DFT results

CI3F in Pnma, at 4.5 GPa; HSE06+D3(BJ); mean atomic volume 25 Å3/atom
tetragonal perovskite TiBaO3; rev-vdW-DF2; mean atomic volume 13 Å3/atom [measured: volume 12.85 Å³/atom (diffraction)]
Sn2AuNiPd4 in Pmmm, No. 47; SevenNet-0 (machine-learned potential); mean atomic volume 16 Å3/atom
Fe2Cu2Sr3O5Se2 in I4/mmm, No. 139; DFT-PBEsol; mean atomic volume 14 Å3/atom